Ba2VO4 (space group I4/mmm); PBEsol+U+SOC; maximum local spin moment: 0.989 Bohr magnetons; maximum absolute local orbital moment: 0.028 Bohr magnetons
Ba2PoMnO6(110) surface (space group Fm-3m), 11.6 Å thick film; r2SCAN+rVV10 (remark: not the ground state); maximum local spin moment: 2.644 Bohr magnetons
Y3CoAlS7 (space group P6_3); PBEsol+SOC; maximum local spin moment: 0.779 Bohr magnetons; maximum absolute local orbital moment: 0.053 Bohr magnetons
CrAl (space group Fd-3m); MS0; maximum local spin moment: 2.737 Bohr magnetons
WMo2Cr(110) surface (space group F-43m), 4.3 Å thick film; DFT-r2SCAN (remark: doubtful); maximum local spin moment: 2.323 Bohr magnetons
Rb2RuCl4Br2 (space group I4/mmm); r2SCAN+SOC; maximum local spin moment: 1.502 Bohr magnetons; maximum absolute local orbital moment: 0.270 Bohr magnetons
Li2CoGeS4 (space group Pc); r2SCAN+rVV10; maximum local spin moment: 2.405 Bohr magnetons
LiFeHfTiO6 (space group R3); PBEsol+SOC; maximum local spin moment: 3.939 Bohr magnetons; maximum absolute local orbital moment: 0.016 Bohr magnetons
Eu2Sn2O7 (space group Fd-3m); HSEsol; maximum local spin moment: 5.970 Bohr magnetons
TiHf2NbO8 (space group Cmmm), neutral O vacancy (next to 2 Hf and 1 Nb), 24-atom cell; DFT-r2SCAN (remark: doubtful: the cell's symmetry or starting geometry may have kept it from a lower structure); maximum local spin moment: 0.491 Bohr magnetons
Sr2MnTe2F2 (space group P-4m2); r2SCAN+rVV10; maximum local spin moment: 4.386 Bohr magnetons
MgS (space group Pmmn), bismuth at the magnesium position (BiMg) (site 2 of 2), 1/24 substitution; DFT-r2SCAN (remark: doubtful: the result may have an error that comes from the set-up or the analysis); maximum local spin moment: 0.315 Bohr magnetons
Ta3V3O13 (space group Cm); DFT-PBEsol (remark: doubtful: it relaxed to a cell whose proportions differ from the given one's by over 8%); maximum local spin moment: 1.118 Bohr magnetons
ZnMoO4 (space group P2/c), silicon at the zinc position (SiZn), 1/4 substitution; r2SCAN+D3(BJ) (remark: doubtful: differences from other cells or methods may come from unequal k-meshes, smearings or other settings); maximum local spin moment: 0.501 Bohr magnetons
CuGaCr4S8 (space group F-43m); DFT-r2SCAN (remark: not the ground state); maximum local spin moment: 2.886 Bohr magnetons [measured: ordered moment = 2.47 μB (for Cr, 2 K, powder neutron diffraction)]
NiWO4 (space group P2/c), (010) surface, 5.6 Å film; DFT-PBEsol (remark: not the ground state); maximum local spin moment: 1.534 Bohr magnetons